Rb₂BrF₃ (C2/m, No. 12) was studied in r2SCAN+rVV10, where its average volume per atom equals 23 Å³ per atom.

PbBi2S4 (R-3m) was studied in GGA-PBEsol, where its average volume per atom equals 26 Å³ per atom. When PbBi2S4 (Pnma) is measured, the volume is 24.86 Å³/atom (diffraction).

Within r2SCAN+rVV10, Ba4CdSn6 (P-6m2) is found to have an average volume per atom of 36 Å³ per atom.

Within r2SCAN meta-GGA, La₃IrPt₂Sn₃ (P6̄2m, No. 189) is found to have an average volume per atom of 24 Å³ per atom.

Within DFT-LDA, La₇Lu (Fm3̄m, No. 225) is found to have an average volume per atom of 31 Å³ per atom.

α-zinc diphosphide was studied in r2SCAN meta-GGA, where its average volume per atom equals 20 Å³ per atom. As measured, it has a volume of 19.99 Å³/atom (diffraction).

Ti₂OsC (I4mm, No. 107) was studied in r2SCAN meta-GGA, where its average volume per atom equals 13 Å³ per atom.

Within r2SCAN meta-GGA, Sr2Ru2Ge (Immm) is found to have an average volume per atom of 23 Å³ per atom.